Computed values

Compound	Space group	System	experiment	Theory	Remark	Volume [Å³ per atom]
Ge2S2SnTe	P3m1	-	-	hybrid DFT (HSE06)	-	25
Cd4Se5Sn	I-4	biaxially strained by +1% in the (001) plane	-	r2SCAN+rVV10+SOC	-	30
AlAsGa2P2	I-4m2	biaxially strained by -1.5% in the (001) plane	-	DFT-PBEsol	-	21
NPS	I2_12_12_1	-	-	DFT (LDA)	-	16
ordered Al1.5Ga0.5CO	Fmm2	-	-	SCAN+rVV10	-	11
ordered ScTe0.5S0.5	P6_3/mmc	biaxially strained by -3.6% in the (0001) plane	-	hybrid DFT (HSE06)	-	20
Cd4MnSeTe4	R3m	-	-	DFT (r2SCAN)	not the ground state	33
MoNb4Ti	P-3m1	-	-	DFT-PBEsol	-	17
Cl6STl2	Fm-3m	-	-	PET-OMAD-S (machine-learned potential)	-	25
Ti6InSn	P-6m2	-	-	MS2	-	18
BaO2	Immm	-	BaO2 (I4/mmm): volume = 16.33 Å³/atom (diffraction)	hybrid DFT (HSE06)	-	18
Ni2Sn3	P6_3/mmc	-	-	DFT (r2SCAN)	-	19
Te3Ti	P2_1/m	at 8 gigapascals	-	rVV10	-	25
ZnMnO3	R-3	-	-	DFT-PBEsol	-	10
CdCu2S4Ti	I-42m	[100] axis strained uniaxially by -1%	-	DFT (r2SCAN)	-	20
Mg4SbSn	P4/mmm	-	-	hybrid DFT (HSE06)	-	26